Formula  Symmetry  Case  lab value  Functional  Cell volume per atom [A^3/atom]
YCo2SiP  I4mm  -  -  rev-vdW-DF2  14.0
LaY2NC2  P-3m1  -2% biaxial strain in the (0001) plane  -  r²SCAN  16.7
In2Al3As3P2  R3m  -  -  r2SCAN+D4  23.8
CdPb4Te5  I4/mmm  -  -  GGA-PBEsol  32.2
ZrMoS2Te2  P3m1  -  -  rev-vdW-DF2  24.3
NiCu3Ag2  P-3m1  +1% uniaxial strain along [0001]  -  r²SCAN  13.4
La3GaC  Pm-3m  -  -  PBEsol+U  26.6
Sr2Au3Ge  R-3m  -  -  PET-OMat-S (machine-learned potential)  23.5
LaScNi2Ga2  P-3m1  -  -  GGA-PBEsol  17.8
B19 TiPt  -  -  TiPt (Pm-3m): volume 16.26 Å³/atom (diffraction)  GGA-PBEsol  15.1
ordered Hg0.4Zn0.6S0.8Se0.2  R3m  -  -  r2SCAN+SOC  22.5
SnCSi  Imm2  -1.2% biaxial strain in the (001) plane  -  r²SCAN  16.9
InGaAlN3  Cm  -  -  GGA-PBEsol  12.2
YZn2Si2  C2/m  -  -  GGA-PBEsol  16.9
Cu3O  P-31m  -  -  GGA-PBEsol  10.6
Ag2Zn3Al3  R32  -  -  r²SCAN  15.8